[MS-PBEl] MgTiAu4 (Cmmm, orthorhombic), (010) surface plane, 17.2 Å film: near-Fermi-level density of states (DOS, window half-width ≈ 0.2 eV) = 0.539 states/eV per atom
[GGA-PBEsol] Ga9Al16Pb2P18As9 (Cm, monoclinic), close pair (remark: doubtful: the cell, or its vacuum, may be too small for this result): pair interaction energy (negative = attractive) = -0.105 eV
[GGA-PBEsol] ZnTa2N4 (I4_1/amd, tetragonal), copper atom occupying a zinc lattice site, 1 in 4 (remark: doubtful): M_tot per cell = 0.458 μB, maximum local spin moment = 0.177 μB
[HSE] BiO2 (Pnna): calculated largest spacing between adjacent energy levels near the Fermi level = 2.205 eV, calculated E_gap (HOMO-LUMO) = 2.205 eV; vs measured: BiO2 (C2/c): band gap 2.0 eV (powder)
[SOGGA] CrB-type MnB, (100) surface plane, 4.4 Å film: WF = 4.35 eV
[AM05] PdAl5 (I4/mcm, tetragonal), neutral palladium vacancy, 48-atom cell, Al-rich (remark: doubtful: it includes the strain energy of another functional's geometry): formation energy E_f = 1.53 eV
[DFT-LDA] YZnPS (R-3m, rhombohedral): reciprocal of the direction-averaged inverse hole effective mass = 0.289 m₀
[GGA-PBEsol] Mg2Cr2Fe4B7C (Fmm2, orthorhombic), middle pair: near-Fermi-level density of states (DOS, window half-width ≈ 0.4 eV) = 0.529 states/eV per atom, electron spin polarization in an energy window around E_F = -10.02 %, M_tot per cell = 8.046 μB, maximum local spin moment = 1.118 μB, pair interaction energy (negative = attractive) = 0.010 eV